First-principles data

compound	space group	system	method	remark	result	experiment
Y2Au2S3O	Pm	-	hybrid DFT (HSE06)	-	calculated band gap 2.6 eV	-
monoclinic gallium(III) sulfide	-	[010] axis strained uniaxially by -1.5%	DFT-PBEsol	-	lowest optical phonon at the zone centre (negative if imaginary) 66.98 cm⁻¹	-
CsBiS2	R-3m	-	TASK	-	hole mass (harmonic mean over directions) 1.038 m_e	-
BaPtInSn2	Imm2	ε_biax = +0.8% in the (001) plane	DFT (r2SCAN)	-	volume 27 Å³/atom	-
CaMgW2O8	I-4	-	DFT-PBEsol	doubtful	mean electron effective mass 2.45 m_e	-
Ga2PSb	P3m1	[1-100] axis strained uniaxially by -0.5%	HISS	doubtful	calculated smallest direct gap 0.226 eV	-
Cu2GaAsSe4	I-42m	-	PET-OMat-S (machine-learned potential)	-	lowest optical phonon at the zone centre (negative if imaginary) 52.22 cm⁻¹	-
PbMgSeTe	R3m	-	DFT-PBEsol	-	elastic constant C13 38.64 GPa; elastic constant C33 79.58 GPa; elastic constant C44 33.27 GPa; Poisson's ratio (Hill average) 0.284; longitudinal speed of sound in a polycrystal 3.583 km/s; transverse speed of sound in a polycrystal 1.969 km/s	-
InAl3N2P2	P3m1	on the lattice of GaAl3N2P2	DFT-PBEsol	without LO-TO splitting	highest zone-center phonon frequency 740 cm-1	-
r-boron nitride	R3m	ε_biax = -1.5% in the (0001) plane	r2SCAN+rVV10	-	energy relative to the unstrained cell 14.93 meV/atom; mean in-plane stress, positive in tension -18.43 GPa	-
TaRuCoAl	P4mm	-	DFT-PBEsol	-	resistivity times mean free path, ρλ (in the basal plane) 10.07 10⁻¹⁶ Ω m²; Poisson's ratio (Hill average) 0.313; longitudinal speed of sound in a polycrystal 5.609 km/s; transverse speed of sound in a polycrystal 2.929 km/s; elastic Debye temperature 408.3 K	-
zinc aluminum selenide (ZnAl2Se4)	P-42m	[110] axis strained uniaxially by -0.75%	HISS	-	calculated band gap 3.6 eV	unstrained ZnAl2Se4 (I-4): band gap = 3.52 eV (13 K, optical energy gap)
RuMo5Al2	P-4m2	-	SOGGA11	-	density of states within about 0.2 eV of the Fermi level 0.595 states/eV per atom	-
BaIn4GeSi2	P4/mmm	lattice fixed to that of BaMg4GeSi2	DFT-PBEsol	-	density of states within about 0.2 eV of the Fermi level 0.522 states/eV per atom	-
NbHf5C6	P-3m1	-	DFT (r2SCAN)	-	density of states within about 0.4 eV of the Fermi level 0.189 states/eV per atom	-
Cu2Bi2O2SSe	P4mm	[001] axis strained uniaxially by -1.2%	MACE-MPA-0+D3(BJ) (machine-learned potential)	-	energy relative to the unstrained cell 0.523 meV/atom; uniaxial stress, positive in tension -0.848 GPa	-